First-principles data

SiGe2C (P-4m2), uniaxial strain ∥ [100]: +0.5% by GFN1-xTB (tight binding) → average volume per atom 18.0 Å3/atom
CdPbS2 (R3m) by HSE06@PBE → theoretical band gap E_g 1.99 eV
Cu2GaAlTe4 (I-4) by LAK → theoretical minimum direct band gap 1.089 eV [lab value: Cu2GaAlTe4 (alloy, I-42d): band gap = 1.65 eV (film, optical absorption)]
CuAl2B6 (R-3m) by LDA → D(E) averaged from about 0.2 eV below to about 0.2 eV above E_F 0.163 states/eV per atom
CuBiTe2 (R3m), at 3 GPa by PBE → lattice constant a 4.343 Å, cell length c 22.62 Å, ρ 7.113 g/cm3, mean nearest-neighbor separation 2.706 Å, shortest Cu–neighbor distance in the first coordination shell 2.508 Å, maximum first-shell Cu–neighbour separation r_max 2.770 Å
Y3TlZnP4 (P-43m), P = 1 GPa by HSE06@PBE → theoretical band gap E_g 1.38 eV
SnGe2Se3 (Cm) by PBE → shortest Se–neighbor distance in the first coordination shell 2.621 Å, maximum first-shell Se–neighbour separation r_max 3.218 Å
Mn2ZrTiO6 (R3) by LDA (remark: doubtful) → effective mass of electrons 2.19 m_e
cubic antiperovskite Ca3NBi by GW (G₀W₀@PBE) → theoretical minimum direct band gap 0.835 eV
open-framework Si (Si24) (Cmcm) by PBE (remark: doubtful) → modulus of rigidity (Hill average) 49.43 GPa, Hill Young's modulus E_H 122.2 GPa, polycrystalline Poisson's ratio ν (Hill average) 0.236, hardness (Vickers, empirical estimate) 7.464 GPa, longitudinal acoustic velocity (polycrystalline average) 8.202 km/s, transverse acoustic velocity v_T in polycrystalline form 4.823 km/s [lab value: Si (Fd-3m): Young's modulus = 160 GPa (300 K, nominal value), Poisson's ratio = 0.22 (298 K); Si (cubic, Fd-3m): transverse speed of sound = 5.344 km/s (0 K); Si (diamond structure, Fd-3m): longitudinal speed of sound = 8433 m/s; Si (diamond, Fd-3m): Knoop hardness = 1150 kgf/mm² (300 K); Si (phase not stated): shear modulus = 66.5 GPa (isotropic average)]
SnGe (P63mc), at 4.5 GPa by MACE-MPA-0 (machine-learned potential) → average volume per atom 26.9 Å3/atom
Ba2TiMoO6 (Fm-3m) by PBEsol → average volume per atom 12.8 Å3/atom
Pb2TiMnO6 (P4/mmm) by PBE → D(E) averaged from about 0.2 eV below to about 0.2 eV above E_F 0.157 states/eV per atom, largest local spin magnetic moment μ_spin 2.726 μB
Ag3CuI4 (R-3m) by PET-OMAD-S (machine-learned potential) → minimum optical phonon frequency ω_min at the Γ point (imaginary modes negative) 16.16 cm^-1
MgY2O4 (I4/mmm) by HSE06@PBE → theoretical band gap E_g 4.82 eV
In4PN3 (P-43m) by PET-OMAD-S (machine-learned potential) → hardness (Vickers, empirical estimate) 5.847 GPa, longitudinal acoustic velocity (polycrystalline average) 5.047 km/s, transverse acoustic velocity v_T in polycrystalline form 2.491 km/s, θ_D from the mean sound velocity 319.4 K